First-principles data

At the DFT-PBEsol level, Cs<sub>2</sub>AsCl<sub>5</sub> (I4mm, No. 107) shows a calculated min. direct gap of 3.296 eV. At the WC level, InGaS<sub>2</sub> (Pmn2<sub>1</sub>, No. 31) shows a calculated band-gap energy of 1.77 eV. At the r2SCAN+D3(BJ) level, GaS (R-3m, No. 166) (-3% strain applied along the [11-20] axis) shows a c of 23.27 Å, a mass density of 4.005 g/cc, an average nearest-neighbor distance of 2.311 Å, a shortest bond length from S to its first coordination sphere of 2.311 Å, a maximum distance from S to its first-shell neighbors of 2.330 Å and an average transverse strain of 0.569 %. When unstrained GaS (3-layer polytype, R-3m) is measured, a = 3.605, c = 23.45 Å (powder X-ray diffraction). When unstrained GaS (P63/mmc) is measured, the density is 3.86 g/cm³ (298 K). At the B3LYP level, NiCN<sub>2</sub> (P-6m2, No. 187) (8 GPa) shows a net spin moment of 0.00 μB per atom. At the DFT (r2SCAN) level, LiLu2RuO6 (P21/c) (-0.8% uniaxial strain along [010]) shows a minimum optical phonon frequency ω<sub>min</sub> at the Γ point (imaginary modes negative) of 59.34 1/cm. At the DFT (r2SCAN) level, SrYAg2 (P4/mmm) (remark: doubtful: the average over energy may be far from the value at the Fermi level itself, and can even change the other way) shows a DOS within ~0.2 eV of E<sub>F</sub> of 0.772 states/eV per atom. According to DFT (LDA), Pb<sub>3</sub>Se<sub>2</sub>Te (C2/c, No. 15) has an E<sub>f</sub> of -0.51 eV per atom. At the GFN1-xTB (tight binding) level, ZrMoS<sub>4</sub> (Pm, No. 6) (remark: doubtful: it relaxed to a cell whose proportions differ from the given one's by over 8%) shows a bulk elastic modulus of 51 GPa. At the hybrid DFT (HSE06) level, Ge (Ia-3) shows a cell volume per atom of 21.1 Å^3/atom. In experiments on Ge (Fd-3m), the volume is 22.64 Å³/atom (298 K, diffraction). At the hybrid DFT (HSE06) level, BaBi2S4 (R-3m) shows a calculated band-gap energy of 1.67 eV. At the DFT-PBEsol level, Ta<sub>5</sub>Nb<sub>3</sub>Pt<sub>4</sub> (I4mm, No. 107) shows an isotropic aggregate V<sub>P</sub> of 4.501 km/s, a shear sound speed (polycrystalline) of 2.148 km/s and a θ<sub>D</sub>^el of 280.7 K. According to r2SCAN+SOC, RePt<sub>8</sub> (I4/mmm, No. 139) has a cell volume per atom of 15.2 Å^3/atom.